At the DFT (PBE) level, Zn2Si2S3Te3 (C2/m) shows a shortest center-to-vertex distance in the S coordination polyhedron of 2.202 Å and a longest S–neighbour distance in the first coordination sphere of 2.720 Å.
According to r2SCAN+D3(BJ)-ATM, monoclinic Mo4Se5Te3 (Pm) (ε_biax = -1.5% in the (001) plane) (remark: without LO-TO splitting) has a highest-frequency Γ mode without LO–TO splitting of 340 cm-1.
According to r2SCAN meta-GGA, monoclinic SnGeSi2O8 (C2) (-0.8% axial strain in the [100] direction) has a hole effective mass m_h* harmonically averaged over directions of 3.410 m_0.
According to SevenNet-l3i5 (machine-learned potential), Pb2TiSiO6 (P4/mmm) has a compression modulus of 196 GPa.
According to RPBE, Ir2TlPb2 (P-3m1) (+2.4% uniaxial strain along [0001]) (remark: doubtful: it includes the strain energy of another functional's geometry) has a total energy per atom referenced to zero strain of -1.747 meV per atom.
According to PET-MAD-S 1.6 (machine-learned potential), orthorhombic Pb4C3Ge (Amm2) has a wavenumber of the lowest-lying optical phonon at the Brillouin zone centre (negative if imaginary) of 35.73 cm-1.
According to DFT (PBE), trigonal HfTaNbC3 (P3m1) has an atomic volume of 11.6 Å^3/atom.
According to DFT (PBE), Al4P2AsSb (Amm2) has a compression modulus of 68 GPa.
According to DFT (PBEsol), Pb5SSe2Te2 (R3m) (+2.4% biaxial strain in the (0001) plane) (remark: doubtful: the gap is so narrow that the bands may be inverted) has a hole effective mass m_h* harmonically averaged over directions of 0.114 m_0.
According to rev-vdW-DF2, alpha-SeBr (ε_biax = +1.6% in the (010) plane) has a hole effective mass m_h* harmonically averaged over directions of 1.639 m_0, a total energy per atom referenced to zero strain of 1.253 meV per atom and a mean in-plane stress (negative in compression) of 0.544 GPa.
According to DFT (PBE), monoclinic Au4InSn (C2) has a computed energy band gap of 0.00 eV.
At the r2SCAN meta-GGA level, MgSnN2 (P3m1) (on the lattice of MgGeN2) shows a computed minimum direct energy gap of 0.614 eV. Experimentally, unstrained MgSnN2 (alloy, Fm-3m) has a band gap of 2.3 eV.